Volume, by material and method

### C12H6N4 (C2/c)
| source | value | notes |
|---|---|---|
| r²SCAN+rVV10 | 10.59 Å³/atom | calculated |
| lab | 11.37 Å³/atom | 293 K, diffraction |

### BaMnSnS4 (Fdd2)
| source | value | notes |
|---|---|---|
| r²SCAN+rVV10 | 27.04 Å³/atom | calculated |
| lab | 26.95 Å³/atom | diffraction |

### C22H12N2O2S (P-1)
| source | value | notes |
|---|---|---|
| rVV10 | 9.917 Å³/atom | calculated |
| r²SCAN+rVV10 | 9.75 Å³/atom | calculated |
| lab | 10.21 Å³/atom | 173 K, diffraction |

### Rb2LaNb2O7Cl (P4/mmm)
| source | value | notes |
|---|---|---|
| r²SCAN | 17.51 Å³/atom | calculated |
| PBE0 | 17.54 Å³/atom | calculated |
| r²SCAN+rVV10 | 17.21 Å³/atom | calculated |
| lab | 17.33 Å³/atom | diffraction |

### C4H6N2O6 (P-1)
| source | value | notes |
|---|---|---|
| r²SCAN+rVV10 | 8.63 Å³/atom | calculated |
| lab | 9.17 Å³/atom | 150 K, diffraction |

### SmFeGe2O7 (P21/c)
| source | value | notes |
|---|---|---|
| r²SCAN+U | 12.41 Å³/atom | calculated |
| lab | 12.37 Å³/atom | 300 K, diffraction |

### C6H7ClCoN2O3 (P21/c)
| source | value | notes |
|---|---|---|
| r²SCAN+rVV10 | 10.08 Å³/atom | calculated |
| lab | 10.84 Å³/atom | 293 K, diffraction |

### C5H11NNiO7S (P21)
| source | value | notes |
|---|---|---|
| r²SCAN+rVV10 | 8.91 Å³/atom | calculated |
| lab | 9.33 Å³/atom | 293 K, diffraction |

### Gd2MoO3(SeO3)3 (P-1)
| source | value | notes |
|---|---|---|
| r²SCAN | 13.52 Å³/atom | calculated |
| lab | 13.41 Å³/atom | 293 K, diffraction |

### Yb2Au3In5 (Cmc21)
| source | value | notes |
|---|---|---|
| r²SCAN | 22.87 Å³/atom | calculated |
| lab | 22.70 Å³/atom | 293 K, diffraction |

### Cs2I4O11 (P21/c)
| source | value | notes |
|---|---|---|
| r²SCAN | 19.44 Å³/atom | calculated |
| lab | 19.29 Å³/atom | 293 K, diffraction |

### Gd2Cl3 (C2/m)
| source | value | notes |
|---|---|---|
| r²SCAN+rVV10 | 26.57 Å³/atom | calculated |
| PBE | 28.6 Å³/atom | calculated |
| r²SCAN | 27.44 Å³/atom | calculated |
| lab | 26.74 Å³/atom | diffraction |

### BaAg5 (P6/mmm)
| source | value | notes |
|---|---|---|
| LDA | 20.81 Å³/atom | calculated |
| r²SCAN | 22.71 Å³/atom | calculated |
| HSE06 | 23.53 Å³/atom | calculated |
| lab | 21.94 Å³/atom | diffraction |

### LaSbS2Br2 (P21/c)
| source | value | notes |
|---|---|---|
| HSE06 | 30.44 Å³/atom | calculated |
| r²SCAN | 29.59 Å³/atom | calculated |
| LDA | 26.06 Å³/atom | calculated |
| lab | 28.48 Å³/atom | diffraction |

### RbClO4 (Pnma)
| source | value | notes |
|---|---|---|
| r²SCAN | 16.67 Å³/atom | calculated |
| HSE06 | 17.65 Å³/atom | calculated |
| r²SCAN+rVV10 | 15.93 Å³/atom | calculated |
| lab | 16.82 Å³/atom | diffraction |

### LiVO(PO4)·2H2O (Cmce)
| source | value | notes |
|---|---|---|
| r²SCAN+U | 9.15 Å³/atom | calculated |
| lab | 9.20 Å³/atom | 223 K, diffraction |